Calculated properties

Within DFT-r2SCAN, orthorhombic Ga3AgY4 (space group #44) is found to have an average volume per atom of 24.2 A^3/atom.

Within DFT-r2SCAN, orthorhombic barium tetrafluoroborate (Ba(BF4)2) (space group #70) is found to have an average volume per atom of 14.1 A^3/atom. Experimentally, Ba(BF4)2 (C2/m) has a volume of 12.61 Å³/atom (200 K, diffraction).

orthorhombic IrPdLa2O6 (space group #46) was studied in DFT-r2SCAN, where its average volume per atom equals 14.2 A^3/atom.

Within r²SCAN+rVV10, hexagonal NiHfAs2 (space group #187) is found to have an average volume per atom of 16.8 A^3/atom.

Within r²SCAN+U+rVV10, rhombohedral HfNiBi2O6 (space group #146) is found to have an average volume per atom of 13.2 A^3/atom.

tetragonal InMgSi (space group #139) was studied in DFT-r2SCAN, where its average volume per atom equals 20.9 A^3/atom.

Within r²SCAN+rVV10, monoclinic Pd2CuF6 (space group #14) is found to have an average volume per atom of 12.9 A^3/atom.

monoclinic Zr2Si7 (space group #12) was studied in DFT-r2SCAN, where its average volume per atom equals 19.1 A^3/atom.

Within DFT-HSE06, cubic Re3La2O9 (space group #197) is found to have an average volume per atom of 13.2 A^3/atom.

Within r²SCAN+rVV10, tetragonal Zn2CdBAs4 (space group #121) is found to have an average volume per atom of 20.5 A^3/atom.

Within DFT-r2SCAN, monoclinic Co2YLaC2 (space group #8) is found to have an average volume per atom of 16.7 A^3/atom.

Within DFT-r2SCAN, triclinic Cr5C2Se (space group #1) is found to have an average volume per atom of 12.5 A^3/atom.